Calculated properties

With DFT-PBE, we obtain for NaCl-type cadmium sulfide a mean atomic volume of 20.6 Å3/atom. Experimentally, CdS (F-43m) has a volume of 24.81 Å³/atom (diffraction).

With DFT (LDA), we obtain for a thin (001)-oriented layer of HfPdSi (approximately 11 Å thick, with Ni on the outermost Si sites) an electron work function of 3.48 eV.

Calculations on rhombohedral CdHgSSe(11-20) surface (R3m, no. 160) (t_film = 4.2 Å) with HSE03 yield a calculated band gap Eg of 2.21 eV.

With DFT-PBEsol, we obtain for the (100) surface of PtPdGe2 (Pmn21) (7.3 Å film) a D(E) averaged from about 0.4 eV below to about 0.4 eV above EF of 0.458 states/eV per atom.

With DFT (LDA), we obtain for orthorhombic Cd4SeS2Te (Pmm2, no. 25) (remark: doubtful: the gap is so narrow that the bands may be inverted) an effective mass of electrons of 0.05 m_e.

Calculations on an ultrathin sheet of monoclinic NbMoSe4 (Cm, no. 8) (thickness 1 layer) with r2SCAN+rVV10 yield an electron work function of 5.66 eV.

With HSE06@PBE, we obtain for a neutral O vacancy (next to 3 Al and 1 Zn) in cubic MgZnAl4O8 (F-43m, no. 216) (supercell size: 28 atoms) a calculated largest eigenvalue gap in the neighborhood of the Fermi level of 3.486 eV and a calculated E_gap (HOMO-LUMO) of 3.486 eV.

With rVV10, we obtain for rocksalt hafnium carbide(001) surface (t_film = 4.6 Å) a D(E) averaged from about 0.2 eV below to about 0.2 eV above EF of 0.129 states/eV per atom.

With HSE06@PBE, we obtain for orthorhombic perovskite sodium antimonate(100) surface (t_film = 8.2 Å) a calculated band gap Eg of 2.57 eV. Experiment gives bulk NaSbO3 (ilmenite, R-3) a band gap of 3.6 eV.

Calculations on a (10-11) slab of trigonal Li2ZrN2 (lithium zirconium nitride) (P-3m1, no. 164) (t_film = 10.0 Å) with revPBE (remark: doubtful: it includes the strain energy of another functional's geometry) yield a surface formation energy of 1.86 J/m^2.

With PET-OMat-S (machine-learned potential), we obtain for the (100) surface of Pb6S5Se (C2/m) (6.3 Å film) a surface formation energy of 0.59 J/m^2.

Calculations on monoclinic SnPtS4 (P2/m, no. 10) with DFT (LDA) yield a harmonic mean of the directional hole effective masses of 0.458 m_e.

Calculations on rhombohedral InGaPAs(11-20) surface (R3m, no. 160) (t_film = 6.2 Å) with HSE06@PBE yield an IP of 5.50 eV.

With PBE+D3(BJ), we obtain for vanadium at the Nb position in monoclinic HfNbS4 (P2/m, no. 10) (1-in-4 replacement) a spin polarisation near the Fermi level of 15.19 %.

With HSE06@PBE, we obtain for the (010) surface of Al3As2Sb (Imm2) (18.8 Å film) an IP of 5.21 eV.

With rSCAN, we obtain for diamond-cubic germanium(110) surface (4.0 Å slab, dangling bonds saturated with H) an EA of 3.01 eV.

With DFT-PBE, we obtain for chalcopyrite copper indium diselenide(110) surface (t_film = 4.1 Å) (remark: doubtful: it includes the strain energy of another functional's geometry) a surface formation energy of 0.26 J/m^2.

Calculations on cubic Nb6PbSi (Pm-3, no. 200) with DFT-PBE yield an incompressibility of 165 GPa.

With DFT-r2SCAN, we obtain for Sb at the Sn position (next to 6 S) in rhombohedral ordered SnS1.5Se0.5 (R-3m, no. 166) (25% Sb doping) a cell parameter a of 7.512 angstrom, a c lattice constant of 18.21 angstrom, an average nearest-neighbor distance at the 6-coordinate dopant site of 2.645 angstrom and an atomic volume change ΔΩ/Ω0 of 0.613 %.

Calculations on the (11-20) surface of WMoC2 (P-6m2) (5.8 Å film) with DFT-r2SCAN yield a mean nearest-neighbour (NN) spacing of 2.091 angstrom, a slab thickness between the outermost nuclei of 4.160 angstrom and a shortest interatomic distance d_min of 2.030 angstrom.

Calculations on a (001) slab of orthorhombic BaSi (barium monosilicide) (Cmcm, no. 63) (t_film = 4.1 Å) with DFT-PBE yield an electron work function of 2.20 eV.

With DFT-PBE, we obtain for a (0001) film of Co (about 8 Å thick, with Fe for the outermost Co) a net magnetic moment μ of 2.03 μB/atom.

With DFT-PBE, we obtain for monoclinic Ni3Ga4(110) surface (C2/m, no. 12) (t_film = 10.9 Å) a surface formation energy of 1.12 J/m^2.

With DFT (LDA), we obtain for a neutral Si vacancy (site 1 of 9) in trigonal Si3C (P3m1, no. 156) (36-atom supercell, C-rich conditions) (remark: doubtful: it includes the strain energy of another functional's geometry) a defect formation energy of 0.20 eV.

With DFT-PBE, we obtain for a neutral Ga vacancy (site 4 of 4) in trigonal Ga4Al2N5P (P3m1, no. 156) (36-atom supercell, elemental reference states) a defect formation energy of 5.18 eV.

Calculations on a neutral P-on-Mn antisite defect in monoclinic MnRhP4 (P2/m, no. 10) (24-atom supercell, elemental reference states) with DFT-r2SCAN (remark: doubtful: it includes the strain energy of another functional's geometry) yield a defect formation energy of 4.23 eV.

With RPBE, we obtain for hexagonal Ru3Ga(0001) surface (P6_3/mmc, no. 194) (t_film = 8.7 Å) a D(E) averaged from about 0.2 eV below to about 0.2 eV above EF of 1.325 states/eV per atom, a spin polarisation near the Fermi level of 4.66 % and a maximum spin magnetic moment on a single atom of 0.395 Bohr magnetons.

With DFT-PBEsol, we obtain for Al at the Zn position in orthorhombic MgZnSiO4 (I2_12_12_1, no. 24) (1-in-4 replacement) (remark: doubtful) a total spin magnetic moment of the cell of 0.282 Bohr magnetons and a maximum spin magnetic moment on a single atom of 0.037 Bohr magnetons.

Calculations on orthorhombic CoNi2Si6(001) surface (Immm, no. 71) (t_film = 22.6 Å) with RPBE (remark: doubtful: it includes the strain energy of another functional's geometry) yield a surface formation energy of 1.11 J/m^2.

Calculations on a neutral Ag vacancy (next to 12 Ag) in Ag3In (P-3m1) (36-atom cell, Ag-rich) with DFT-PBEsol yield a defect formation energy of 1.11 eV.

With r2SCAN+D3(BJ), we obtain for tetragonal B2SbAs (P-4m2, no. 115) a Debye characteristic temperature from elastic data of 571.0 K.

Calculations on cubic gallium nitride(110) surface (t_film = 11.1 Å) with HSE06@PBE yield a calculated band gap Eg of 2.78 eV. In the lab, bulk GaN (zincblende, F-43m) shows a band gap of 3.3 eV (0 K, direct).